First-principles data

PET-OMat-S (machine-learned potential) predicts that ruthenium(IV) oxide [P4_2/mnm, tetragonal] (-1.5% (001) biaxial strain) has a volume per atom of 10.4 Å3/atom. Experimentally, unstrained RuO2 (P42/mnm) has a volume of 10.45 Å³/atom (diffraction).
PET-OMat-S (machine-learned potential) predicts that CuNiIn2 [P4/mmm, tetragonal] has a bulk elastic modulus of 95 GPa.